First-principles data

crystal & space group & case & theory & result & measured \\
\hline
MgCdF4 & P2/c & - & r2SCAN meta-GGA & mean atomic volume 12.6 A^3/atom & - \\
ZrMgSb2O8 & P2 & - & r2SCAN meta-GGA & ΔH_f -2.36 eV atom⁻¹ & - \\
ordered Ba0.5Sr0.5CO3 & P2_1/m & - & r2SCAN meta-GGA & magnetic moment 0.00 μ_B/atom & - \\
Ni2TiSi2 & I4/mmm & point defect H_i & r2SCAN meta-GGA & E_bind (single H interstitial) -0.67 eV; volume change on inserting one H atom 2.3 Å3; H-induced change in net cell magnetic moment (one atom added) -0.71 μB & - \\
Si2O3S & Ima2 & - & r2SCAN+rVV10 & magnetic moment 0.00 μ_B/atom & - \\
Mg2BaP2(10-11) surface & P-3m1 & - & r2SCAN+rVV10 & E_vac − E_VBM 3.79 eV & - \\
yttrium oxide & R-3c & - & r2SCAN meta-GGA & mean atomic volume 14.6 A^3/atom & Y2O3 (Ia-3): volume 14.90 Å³/atom (295 K, diffraction) \\
NbNaO2 & P6_3/mmc & - & HSE06 hybrid DFT & calculated VBM–CBM gap 2.27 eV & - \\
Cu4RhMg & Cmmm & - & r2SCAN meta-GGA & density 8.35 g/cm³; formation energy ΔE_cp relative to the most competing phases 42 meV per atom; atomization energy per atom 3.90 eV atom⁻¹; DOS(E_F) 0.35 per eV per atom & - \\
CsSc4Ru2Te2 & P4/mmm & - & DFT (PBE) & mean atomic volume 27.5 A^3/atom & - \\
CuAlTe2 & I-42d & - & r2SCAN meta-GGA & density 5.24 g/cm³; atomization energy per atom 3.43 eV atom⁻¹ & density 5.5 g/cm³ (chalcopyrite) \\
lithium orthoborate & P6_3/m & - & r2SCAN+rVV10 & ΔH_f -2.38 eV atom⁻¹ & - \\